First-principles data

compound & space group & case & method & remark & result & experiment \\
\hline
body-centered cubic tantalum metal & - & - & DFT-PBEsol & - & atomic volume 17.7 Å^3/atom & volume = 18.01 Å³/atom (diffraction) \\
monoclinic niobium diantimonide & C2/m & - & DFT-PBEsol & - & atomic volume 22.2 Å^3/atom & volume = 22.35 Å³/atom (diffraction) \\
GdN & Fm-3m & - & DFT-HSE06 & - & computed VBM–CBM gap 0.00 eV & GdN (Fm-3m): band gap = 0.95 eV (film, 95 nm, optical absorption) \\
hexagonal lanthanum(III) oxide & P-3m1 & - & GW (G0W0@PBE) & - & computed VBM–CBM gap 5.77 eV & band gap = 6.0 eV (approximate) \\
WTe2 & - & sheet, two layers, parallel, Te over Te & DFT-PBE & - & valence band maximum below the vacuum level 4.66 eV & - \\
monoclinic TaWMo2As2P2 & Pm & m/n superlattice, m = 1, n = 1 & SevenNet-l3i5 (machine-learned potential) & - & Debye temperature from elastic constants 345.0 K & - \\
Sb2SeTe2 & - & ultrathin sheet, bilayer, parallel stacking, Te over Sb & DFT (LDA) & doubtful & valence band maximum below the vacuum level 5.36 eV & - \\
Bi2Se2Te & - & ultrathin sheet, bilayer, one layer rotated by 180°, Se directly above Te & vdW-DF-cx & - & valence band maximum below the vacuum level 5.63 eV & - \\
PbBr2 & - & sheet, two layers, parallel, Br over Br & r2SCAN+rVV10 & - & valence band maximum below the vacuum level 7.26 eV & - \\
tetragonal GaAlAsP & P-4m2 & m/n superlattice, m = 4, n = 4 & DFT-PBEsol & - & directionally averaged hole effective mass (harmonic mean) 0.243 m0 & - \\
PtSe2 & - & sheet, two layers, parallel, Se over Se & DFT (LDA) & - & electron affinity χ 4.74 eV & - \\
GeSb2S4 & - & sheet, two layers, parallel, S over a deeper S & rev-vdW-DF2 & - & cell length a 3.851 Å; mean nearest-neighbour distance 2.658 Å; vertical distance between the top and bottom atoms 22.74 Å; center-to-center interlayer distance 12.72 Å & - \\
FeCoPdNi & Pmmm & - & LDA (VWN) & - & net magnetic moment μ 1.37 Bohr magnetons per atom & Fe0.25Co0.25Ni0.25Pd0.25 (alloy, Fm-3m): saturation moment per atom = 1.458 μB (50 K, isothermal magnetization curve) \\
tungsten disulphide & - & ultrathin sheet, bilayer, one layer rotated by 180°, S directly above W & SCAN & - & valence band maximum below the vacuum level 5.57 eV & - \\
rhombohedral ordered Hg0.5Zn0.5Se & R3m & - & Stillinger-Weber (force field) & - & atomic volume 25.3 Å^3/atom & - \\
rhombohedral CsRbSnCl6 & R-3m & m/n superlattice, m = 2, n = 2 & HSE03 & - & computed VBM–CBM gap 3.63 eV & - \\
carbon & - & ultrathin sheet & r2SCAN+rVV10 & - & WF 4.28 eV & - \\
trigonal ordered Hg0.5Zn0.5S & P3m1 & - & PET-MAD-S 1.6+D3(BJ) (machine-learned potential) & - & isotropic shear modulus μ (Hill approximation) 19.77 GPa; Young's modulus (Voigt–Reuss–Hill average) 53.87 GPa; C11 87.37 GPa; C12 50.85 GPa; C13 48.02 GPa; C33 126.8 GPa & - \\
Y2Te2Se & - & ultrathin sheet & revPBE+D3(BJ)-ATM & - & valence band maximum below the vacuum level 5.59 eV & - \\
SnSeTe & - & ultrathin sheet, parallel-stacked bilayer, Te on top of Te & PBE+D3(BJ) & - & density of states within about 0.2 eV of the Fermi energy 0.313 states/eV per atom; interlayer binding energy of the bilayer 0.398 J/m2 & - \\
GaS & - & sheet, two layers, turned 180°, S over S & LDA+SOC & - & electron affinity χ 4.13 eV & - \\
ordered GaSe0.5S0.5 & - & ultrathin sheet, bilayer, one layer rotated by 180°, S directly above Ga & PBEsol+D3 & doubtful & valence band maximum below the vacuum level 5.38 eV & - \\
Ta2Nb2AsP3 & Pm & 2 + 2 superlattice & MACE-MPA-0 (machine-learned potential) & - & atomic volume 16.0 Å^3/atom & - \\
rock-salt MgSe & Fm-3m & - & DFT-PBE & - & atomic volume 20.8 Å^3/atom & - \\
tantalum(IV) sulfide & - & ultrathin sheet, 2L, θ = 0°, S aligned over a deeper S atom & DFT (LDA) & - & WF 5.19 eV & - \\
CoCuP4 & P-1 & - & WC & - & density of states within about 0.4 eV of the Fermi energy 0.221 states/eV per atom & - \\
cubic lanthanum aluminum oxide & - & - & SevenNet-0 (machine-learned potential) & - & ΔHf -3.34 eV/atom & La2Al2O6 (R-3c): formation enthalpy = -3588 kJ/mol (298 K) \\
tetragonal In2GaAlSb2As2 & P-4m2 & m/n superlattice, m = 4, n = 4 & DFT-r2SCAN & - & atomic volume 28.6 Å^3/atom & - \\
MoWAl2N4 & P3m1 & 2 + 2 superlattice & SevenNet-l3i5 (machine-learned potential) & - & ΔHf -0.61 eV/atom & - \\
orthorhombic MgZnCd2Te4 & Pmm2 & m/n superlattice, m = 1, n = 1 & DFT-PBEsol & - & B0 42 GPa & - \\
rhombohedral In2B2N2SbAs & R3m & m/n superlattice, m = 2, n = 2 & PBE+D3(BJ) & - & density of states within about 0.4 eV of the Fermi energy 0.076 states/eV per atom & - \\
GaInAsSb & R3m & - & PET-OMAD-S (machine-learned potential) & - & ΔHf -0.17 eV/atom & - \\